| Formula | Symmetry | Functional | Result | lab value |
|---|---|---|---|---|
| wurtzite-stannite Cu<sub>2</sub>MnSiSe<sub>4</sub> | - | r2SCAN+rVV10 | density 5.10 g cm⁻³; energy above the lowest-energy combination of other phases 7 meV/atom; cohesion energy 3.91 eV/atom | - |
| AgAl<sub>3</sub>As<sub>2</sub>Te<sub>2</sub> | No. 115 | HSE06 | ΔH<sub>f</sub> -0.5 eV/atom | - |
| Pr<sub>2</sub>Zn<sub>6</sub>Si<sub>3</sub> | No. 189 | r2SCAN | density 6.30 g cm⁻³; energy above the lowest-energy combination of other phases -3 meV/atom; total density of states (TDOS) at E<sub>F</sub> 0.12 per eV per atom | - |
| Ni<sub>6</sub>Zn<sub>2</sub>B | No. 225 | r2SCAN+rVV10 | Wulff shape elongation 1; equilibrium crystal shape (ECS) flatness 1; weighted surface energy of the Wulff shape 2.51 J m-2; formation energy ΔE<sub>f</sub> for a 5 nm crystallite 0.010 eV/atom; sphericity of the Wulff shape 0.97 | - |
| La<sub>2</sub>ZnFeO<sub>6</sub> | No. 12 | r2SCAN | atomic volume 12 Å3/atom | - |
| ordered Mg<sub>0.8</sub>Hg<sub>0.2</sub>S | No. 160 | r2SCAN+rVV10 | atomic volume 23 Å3/atom | - |
| cubic perovskite KTaO<sub>3</sub> | - | HSEsol | ΔH<sub>f</sub> -2.8 eV/atom | formation enthalpy -1408 kJ/mol (perovskite, powder, calorimetry) |
| La<sub>2</sub>IrGa | No. 38 | r2SCAN | net magnetization 0.0 μB/atom | - |
| CdGa<sub>4</sub>P<sub>4</sub>S | No. 160 | r2SCAN+rVV10 | bulk modulus B<sub>0</sub> 84 GPa | - |
| HgTl<sub>2</sub>O | No. 160 | r2SCAN, over all directions | m<sub>e</sub>* 0.18 m0 | - |
| Cs<sub>3</sub>CoBr<sub>5</sub> | No. 140 | HSE06 | calculated band gap 4.1 eV | - |
| Zr<sub>4</sub>C<sub>3</sub>N | No. 166 | r2SCAN | bulk modulus B<sub>0</sub> 237 GPa | - |
| LaPd<sub>2</sub>Zn<sub>9</sub> | No. 141 | r2SCAN | ΔH<sub>f</sub> -0.4 eV/atom | - |
| Cu<sub>2</sub>HgSiTe<sub>3</sub>Se | No. 8 | r2SCAN | ΔH<sub>f</sub> -0.2 eV/atom | - |
| Sc<sub>3</sub>Hf<sub>4</sub>N<sub>8</sub> | No. 12 | r2SCAN | density 8.77 g cm⁻³; energy above the lowest-energy combination of other phases 79 meV/atom; cohesion energy 7.02 eV/atom; total density of states (TDOS) at E<sub>F</sub> 0.11 per eV per atom | - |
| Magnéli phase V<sub>4</sub>O<sub>7</sub> | - | r2SCAN+U | density 4.69 g cm⁻³; energy above the lowest-energy combination of other phases -1 meV/atom | - |